Task: estimate the HSE06 result for S1 Sc2 Te1 [R3m] (biaxial ε_∥ = -2%, (11-20) plane).
Answer: calculated E_gap 0.00 eV

Task: estimate the vdW-DF3-opt2 result for Au1 H2 I4 Rb1 [I222].
Answer: min. optical phonon freq. at Γ (imag. as negative) -26.48 cm-1

Q: What does GAM give for Ag1 Ni1 P1 [P-6m2] (remark: doubtful: it relaxed to a cell whose proportions differ from the given one's by over 8%)?
A: The min. optical phonon freq. at Γ (imag. as negative) is 96.24 cm-1.

Task: estimate the HSE06 result for Cl3 Cr1 [R-3c] (remark: without LO-TO splitting).
Answer: top zone-centre optical mode 338 cm-1

Task: estimate the LDA result for B2 CoSi (biaxial ε_∥ = -2.25%, (001) plane).
Answer: electronic DOS in a window of about ±0.2 eV centered on the Fermi energy 0.758 states/eV per atom, average v_F 3.191 10⁵ m/s, DOS spin polarization near E_F -19.98 %, maximum local spin moment 0.324 μB, strain energy per atom -2.603 meV/atom and mean in-plane stress σ_∥ (positive = tensile) 0.491 GPa

Task: estimate the TASK result for Ge2 Pt1 [Pnnm].
Answer: electronic DOS in a window of about ±0.2 eV centered on the Fermi energy 0.334 states/eV per atom

Task: estimate the r2SCAN+D3(BJ) result for Al1 H1 Se1 [P1] (same cell size and shape as GaSeH).
Answer: min. optical phonon freq. at Γ (imag. as negative) 64.53 cm-1

Task: estimate the SevenNet-l3i5 (machine-learned potential) result for CoZn5 [R32].
Answer: min. optical phonon freq. at Γ (imag. as negative) 87.83 cm-1

Q: What does PBEsol give for Pd4 Ta5 V1 [Cmmm] (remark: doubtful: it relaxed to a cell whose proportions differ from the given one's by over 8%)?
A: The longitudinal sound speed in the polycrystalline material is 4.584 km s⁻¹, the transverse acoustic velocity v_T in polycrystalline form is 2.127 km s⁻¹ and the elastic-constant Debye temperature T_D is 283.4 K.

Task: estimate the HSE06 result for Ge2 Ni3 Ru1 [P4mm].
Answer: electronic DOS in a window of about ±0.2 eV centered on the Fermi energy 0.397 states/eV per atom

Q: What does PBEsol give for Hg2 Se4 Si1 [I-4] (remark: doubtful)?
A: The average high-frequency dielectric constant is 10.20 and the directionally averaged long-wavelength refractive index is 3.194.

Task: estimate the CHGNet 0.3.0 (machine-learned potential) result for Ti6SeO5 [P-62m] (+2% biaxial strain in the (10-10) plane, other dimensions held).
Answer: min. optical phonon freq. at Γ (imag. as negative) 72.15 cm-1

As measured, Al0.5Ga1.5O3 (alloy, monoclinic beta, C2/m) has a band gap of 5.15 eV (film, XPS energy loss onset).
Q: What does HSE06 give for Ga3AlO6 [R-3]?
A: The calculated E_gap is 4.83 eV.

Q: What does PBEsol give for C1 Ga1 Ti2 [R-3m]?
A: The ρ_0λ averaged over transport directions is 15.80 10⁻¹⁶ Ω m², the basal-plane ρλ is 12.17 10⁻¹⁶ Ω m², the ρλ along the c-axis is 39.19 10⁻¹⁶ Ω m², the ν_VRH is 0.224, the longitudinal sound speed in the polycrystalline material is 7.139 km s⁻¹ and the transverse acoustic velocity v_T in polycrystalline form is 4.260 km s⁻¹.

Q: What does HSE06+D3(BJ) give for Hf2 S4 Se1 Sn1 Te1 [Cm] (shear strain of +1.12% between the [100] and [010] directions)?
A: The strain energy per atom is 0.166 meV/atom and the stress in shear is 0.190 GPa.

Q: What does r2SCAN give for Cu2 Fe1 Pt1 [P4/mmm]?
A: The D_calc is 12.23 g/cc, the avg. NN distance r_NN is 2.599 angstrom, the average bond length from Fe to its 12 closest atoms is 2.628 angstrom and the average bond length from Cu to its 12 closest atoms is 2.628 angstrom.

Task: estimate the SevenNet-l3i5 (machine-learned potential) result for Ti4CN3 [Amm2].
Answer: compression modulus 255 GPa

Q: What does LDA give for MgCd6SeTe6 [R3m]?
A: The V/N is 32.5 Å^3/atom.

Task: estimate the SG4 result for As4 Cd1 Ge1 In2 [I-42m].
Answer: heat of formation -0.07 eV per atom

Task: estimate the PET-OMAD-S (machine-learned potential) result for La2Pd2Si [Immm].
Answer: compression modulus 93 GPa

Q: What does SCAN+rVV10 give for Al1 Lu1 O6 Y2 [P3m1]?
A: The CBM effective mass is 0.50 m_e.

Q: What does r2SCAN+rVV10 give for I3 Sn1 Tl1 [R-3]?
A: The CBM effective mass is 0.55 m_e.

Task: estimate the optB86b-vdW result for Al4 As3 In3 P4 [R3m] (remark: doubtful: it includes the strain energy of another functional's geometry).
Answer: heat of formation -0.38 eV per atom

Q: What does PBEsol give for As1 Lu1 Ni1 [P63/mmc]?
A: The V/N is 16.8 Å^3/atom.

Task: estimate the PBEsol result for Ba1 O6 Pb1 Ti2 [Pmm2].
Answer: G_VRH 65.32 GPa, polycrystalline Young's modulus (Hill) 162.9 GPa, ν_VRH 0.247, longitudinal sound speed in the polycrystalline material 5.254 km s⁻¹ and transverse acoustic velocity v_T in polycrystalline form 3.045 km s⁻¹

Q: What does PBEsol give for CdGaAlSTeSe2 [P1]?
A: The V/N is 26.2 Å^3/atom.

Experimentally, CoPt (P4/mmm) has an ordered moment of 1.7 μB (for Co, on a powder).
Task: estimate the r2SCAN+SOC result for L10 CoPt [P4/mmm] (-2.4% uniaxial strain along [110]).
Answer: electronic DOS in a window of about ±0.2 eV centered on the Fermi energy 0.802 states/eV per atom, maximum local spin moment 2.178 μB and magnitude of the largest atomic orbital magnetic moment 0.081 μB

Task: estimate the PBEsol result for Hf3 O8 Zr1 [P1] (remark: doubtful).
Answer: reciprocal of the direction-averaged inverse hole effective mass 2.790 m_e

Q: What does PBEsol give for As1 B1 Si2 [I-42d] (external pressure of 1.5 GPa)?
A: The min. optical phonon freq. at Γ (imag. as negative) is 142.6 cm-1.

Q: What does MACE-MPA-0 (machine-learned potential) give for Mo2 Ni1 Pt1 [Pmmm]?
A: The G_VRH is 103.6 GPa, the polycrystalline Young's modulus (Hill) is 274.2 GPa, the ν_VRH is 0.323, the longitudinal sound speed in the polycrystalline material is 5.555 km s⁻¹, the transverse acoustic velocity v_T in polycrystalline form is 2.841 km s⁻¹ and the elastic-constant Debye temperature T_D is 389.4 K.

Task: estimate the rVV10 result for Si2STe3 [Cm].
Answer: calculated min. direct gap 0.488 eV

Task: estimate the r2SCAN+D3(BJ) result for Al1 In1 Mg1 Se4 [Imma] (remark: doubtful).
Answer: reciprocal of the direction-averaged inverse hole effective mass 0.694 m_e